Simulation summary

Within HSE06, Cu4TeSe5 in I4/m is found to have an energy of formation of -0.02 eV/atom. Al₂GeS in #122 was studied in HSE06 (remark: without LO-TO splitting), where its top optical phonon equals 402 cm-1. When TiRhAs (Pnma) is measured, the volume is 14.88 Å³/atom (diffraction). Within MS-PBEl, TiRhAs in P-62m is found to have a volume of 15.0 Å³/atom. HfPbSe3Te in P3m1 (+0.8% biaxial strain in the (0001) plane) was studied in SCAN+rVV10, where its density of states within about 0.2 eV of the Fermi level equals 0.184 states/eV per atom. Within r2SCAN, In₂K₂As₂O in #12 is found to have a highest zone-centre vibration of the computed cell of 585.3 cm⁻¹. Within r2SCAN+rVV10, Ge₂Te₃ in #162 is found to have an energy of formation of -0.03 eV/atom. Mg₂PSb₃ in #36 was studied in r2SCAN (remark: without LO-TO splitting), where its top optical phonon equals 328 cm-1. GaY₂Lu₃N₆ in #187 was studied in r2SCAN, where its energy of formation equals -1.58 eV/atom.